First-principles data

- orthorhombic Cu₂HgSe₂SnTe₂ (Fmm2, no. 42): SevenNet-0 (machine-learned potential) bulk modulus 45 GPa
- orthorhombic AgAlAu₂ (Immm, no. 71): PBEsol bulk modulus 140 GPa
- VPd3 (Pm-3m): PBEsol bulk modulus 212 GPa; vs measured: VPd3 (I4/mmm): bulk modulus = 180.3 GPa (ultrasonic sound velocities at 10 MHz)
- tetragonal AuFe₂Pd₃ (P4/mmm, no. 123): EAM (force field) bulk modulus 170 GPa
- trigonal O₆SeSrZr (P312, no. 149): MACE-MPA-0 (machine-learned potential) bulk modulus 86 GPa
- orthorhombic InPt₂Zn (Cmcm, no. 63): PBEsol bulk modulus 177 GPa
- monoclinic Br₂Cl₃Fr₂Na₃ (Cm, no. 8): PBEsol bulk modulus 18 GPa
- tetragonal GeN₄SiSr₂ (I4̄, no. 82): MACE-MPA-0+D3(BJ) (machine-learned potential) bulk modulus 137 GPa
- orthorhombic HgMn₃STe₃ (Amm2, no. 38): MACE-MPA-0 (machine-learned potential) (remark: not the ground state) bulk modulus 38 GPa
- trigonal Cd₃S₄Se₂Zn₃ (P3m1, no. 156): PET-MAD-S 1.6 (machine-learned potential) bulk modulus 62 GPa
- Cs2RbKClF3 (Pm): PBEsol bulk modulus 12 GPa
- tetragonal Mo₂PSi (P4mm, no. 99): PET-OMat-S (machine-learned potential) bulk modulus 213 GPa